Computed values

Task: estimate the SevenNet-0 (machine-learned potential) result for InGa2NAsP [Pm].
Answer: Hill shear modulus 27.68 GPa, Hill-averaged Young's modulus 73.66 GPa, Voigt-Reuss-Hill Poisson ratio ν_VRH 0.331, empirically predicted hardness HV 4.180 GPa, polycrystalline longitudinal elastic wave velocity vl 4.617 km s⁻¹ and transverse elastic wave velocity in the polycrystal 2.323 km s⁻¹

Q: What does PET-OMAD-S (machine-learned potential) give for AuAgPdSn intermetallic [Ama2]?
A: The Hill shear modulus is 20.06 GPa, the Hill-averaged Young's modulus is 57.09 GPa, the Voigt-Reuss-Hill Poisson ratio ν_VRH is 0.423, the polycrystalline longitudinal elastic wave velocity vl is 3.437 km s⁻¹, the transverse elastic wave velocity in the polycrystal is 1.254 km s⁻¹ and the Debye temperature ΘD from the average sound velocity is 164.1 K.

Experimentally, GaSb (F-43m) has a shear modulus of 35.4 GPa (zincblende, isotropic polycrystal average), a Young's modulus of 76 GPa (sphalerite), a Poisson's ratio of 0.248 (isotropic average of measured elastic constants), a Knoop hardness of 4.48 GPa (sphalerite, varies by 0.27 GPa with indenter orientation) and a longitudinal speed of sound of 4.3 km/s.
Task: estimate the rev-vdW-DF2 result for gallium antimonide-I.
Answer: Hill shear modulus 27.72 GPa, Hill-averaged Young's modulus 68.54 GPa, energy relative to wurtzite -14.75 meV per atom, Voigt-Reuss-Hill Poisson ratio ν_VRH 0.236, empirically predicted hardness HV 4.186 GPa and polycrystalline longitudinal elastic wave velocity vl 3.899 km s⁻¹

Task: estimate the GGA-PBEsol result for Ga2InAs2Sb [P3m1] (remark: doubtful: differences from other cells or methods may come from unequal k-meshes, smearings or other settings).
Answer: Hill shear modulus 30.73 GPa, Hill-averaged Young's modulus 78.26 GPa, elastic constant C11 100.4 GPa, elastic constant C12 38.69 GPa, elastic constant C13 29.10 GPa and elastic constant C33 124.3 GPa

Q: What does SevenNet-l3i5 (machine-learned potential) give for Cd5ZnS3Se3 [P3m1]?
A: The Hill shear modulus is 15.09 GPa, the Hill-averaged Young's modulus is 41.13 GPa, the elastic constant C11 is 68.32 GPa, the elastic constant C12 is 41.13 GPa, the elastic constant C13 is 35.85 GPa and the elastic constant C33 is 87.14 GPa.

Task: estimate the PET-OMat-S (machine-learned potential) result for MnPtCo4 [Cmmm].
Answer: Hill shear modulus 86.01 GPa, Hill-averaged Young's modulus 220.7 GPa, Voigt-Reuss-Hill Poisson ratio ν_VRH 0.283, polycrystalline longitudinal elastic wave velocity vl 5.053 km s⁻¹, transverse elastic wave velocity in the polycrystal 2.781 km s⁻¹ and Debye temperature ΘD from the average sound velocity 402.1 K

Q: What does GGA-PBEsol give for Al4CN2S [I-42m]?
A: The Hill shear modulus is 88.98 GPa, the Hill-averaged Young's modulus is 223.5 GPa, the elastic constant C11 is 233.3 GPa, the elastic constant C12 is 113.3 GPa and the elastic constant C13 is 118.8 GPa.

Q: What does MACE-MPA-0 (machine-learned potential) give for Cu4PdSn [C2]?
A: The Hill shear modulus is 33.53 GPa, the Hill-averaged Young's modulus is 92.19 GPa, the Voigt-Reuss-Hill Poisson ratio ν_VRH is 0.375, the polycrystalline longitudinal elastic wave velocity vl is 4.225 km s⁻¹, the transverse elastic wave velocity in the polycrystal is 1.890 km s⁻¹ and the Debye temperature ΘD from the average sound velocity is 262.6 K.

Task: estimate the PET-MAD-S 1.6 (machine-learned potential) result for AlGaS2Te [P43].
Answer: Hill shear modulus 23.24 GPa, Hill-averaged Young's modulus 55.98 GPa, highest Γ-point phonon frequency of the simulation cell 442.1 1/cm, energy relative to the Pmm2 ordering -0.691 meV per atom, Voigt-Reuss-Hill Poisson ratio ν_VRH 0.205 and polycrystalline longitudinal elastic wave velocity vl 4.108 km s⁻¹

Q: What does GGA-PBEsol give for ordered K2CuP0.5Sb0.5 [Amm2]?
A: The Hill shear modulus is 9.47 GPa, the Hill-averaged Young's modulus is 24.79 GPa, the Voigt-Reuss-Hill Poisson ratio ν_VRH is 0.309, the polycrystalline longitudinal elastic wave velocity vl is 3.294 km s⁻¹ and the transverse elastic wave velocity in the polycrystal is 1.733 km s⁻¹.

Task: estimate the EAM (force field) result for TiAl7 intermetallic [Fm-3m].
Answer: Hill shear modulus 44.30 GPa, Hill-averaged Young's modulus 116.1 GPa, elastic constant C11 145.6 GPa, elastic constant C12 80.77 GPa, elastic constant C44 54.59 GPa and Voigt-Reuss-Hill Poisson ratio ν_VRH 0.311

Task: estimate the MACE-MPA-0 (machine-learned potential) result for Al6NPAs4 [Pm].
Answer: Hill shear modulus 33.97 GPa, Hill-averaged Young's modulus 89.79 GPa, Voigt-Reuss-Hill Poisson ratio ν_VRH 0.322, polycrystalline longitudinal elastic wave velocity vl 6.134 km s⁻¹, transverse elastic wave velocity in the polycrystal 3.145 km s⁻¹ and Debye temperature ΘD from the average sound velocity 383.8 K